First-principles data

compound  symmetry  case  method  remark  result  expt.
Rh₂HfGd (111) surface  Fm3̄m, No. 225  -  DFT (r2SCAN)  -  WF 3.6 eV  -
Bi₅InLa₈  I4̄, No. 82  -  DFT (r2SCAN)  -  bulk modulus B0 49 GPa  -
Cd3TeS2  Fdd2  -  hybrid DFT (HSE06)  -  calculated lowest direct bandgap 1.67 eV  -
AgYTe₂  P4̄2₁m, No. 113  neutral Te vacancy, Te-rich conditions  r²SCAN+rVV10  -  ΔEf 3.1 eV  -
Nb₂TiO₇  P1, No. 1  -  DFT (r2SCAN)  -  magnetic moment per atom 0.0 Bohr magnetons per atom  -
WCaSr₂O₆  I4/m, No. 87  -  hybrid DFT (HSE06)  -  calculated lowest direct bandgap 4.62 eV  WCaSr2O6 (P21/c): optical gap = 3.6 eV (at room temperature, from the onset of optical absorption)
Bi₂SrTe₄  Pnma, No. 62  -  DFT (r2SCAN)  -  mass density 6.63 g/cm^3; E_compound − E_competing phases 46 meV per atom; E_coh 2.94 eV atom⁻¹  -
Cu₅O₁₀As₂  P1̄, No. 2  -  r²SCAN+U  -  formation enthalpy -1.1 eV atom⁻¹  -
NbMo4  C2/m  -  DFT (r2SCAN)  -  hydrogen adsorption energy calculated with the r²SCAN functional -1.00 eV; *OH adsorption energy ΔE from r2SCAN -2.259 eV; r2SCAN adsorption energy of H relative to that of OH 1.26 eV  -
Sn₁₆Zn₁₅ZrSb₁₆P₁₆  P1, No. 1  -  r²SCAN+rVV10  -  shear modulus G 31 GPa; elastic modulus (E) 80 GPa  -
PrRhI  P-3m1  -  r²SCAN+D4  -  bulk modulus B0 35 GPa  -
Ag₃BaSb₂  C2/m, No. 12  -  r²SCAN+rVV10  -  shear modulus G 17 GPa; elastic modulus (E) 47 GPa  -
K₂GeSe₄ (100) surface  P2₁/c, No. 14  -  r²SCAN+rVV10  -  E_surf 0.2 J m⁻²  -
Ga₂Ba₃O₆ (100) surface  P2₁/c, No. 14  -  DFT (r2SCAN)  -  ionization potential 3.2 eV  -
LaBO3  Pnma  -  r²SCAN+rVV10  -  magnetic moment per atom 0.0 Bohr magnetons per atom  -
Sc8Pd2Pt  C2/m  -  DFT (r2SCAN)  -  minimum swap energy ΔE_swap over pairs of unlike atoms 0.04 eV  -
In₂ZnAg₂S₅ (001) surface  Cm, No. 8  -  DFT (r2SCAN)  may be polar  E_surf 0.5 J m⁻²  -
In₄CdSb₄Se  R3m, No. 160  -  the study of doping limits (r²SCAN+rVV10, against HSE06's band edges)  -  n-type Fermi-level limit below EC -0.36 eV; lowest Fermi level attainable by p-type doping, referenced to the VBM -0.18 eV; lesser of the p-type doping limit above EV and the n-type doping limit below EC -0.36 eV  -
Rb3NaW2O8  P-3m1  -  hybrid DFT (HSE06)  -  calculated lowest direct bandgap 6.53 eV  -
Au₈Mn  I4/mmm, No. 139  -  DFT (r2SCAN)  -  largest atom-resolved magnetic moment 4.37 μB; net magnetization 0.00 T; absolute spin polarisation at the Fermi level 0.00 %; E(lowest non-FM order) − E(FM) -19 meV per magnetic atom  -
OsZrAs (210) surface  Pnma, No. 62  -  the study of adsorption in HSE06+D4 (starting from r²SCAN's structures)  -  hydrogen adsorption energy E_ads at the HSE06-D4 level -1.02 eV  -
GaMnNi₂ (112) surface  I4/mmm, No. 139  -  DFT (r2SCAN)  -  *CO adsorption energy ΔE from r2SCAN -1.81 eV; carbon adsorption energy calculated with the r²SCAN functional 2.19 eV; r2SCAN adsorption energy of C relative to that of CO 4.00 eV  -
YbB₁₂ (331) surface  Fm3̄m, No. 225  -  r²SCAN+rVV10  -  E_surf 3.0 J m⁻²  -
Nb₆Zr₃C₈  P3̄1m, No. 162  -  DFT (r2SCAN)  -  volume per atom 13 A^3/atom  -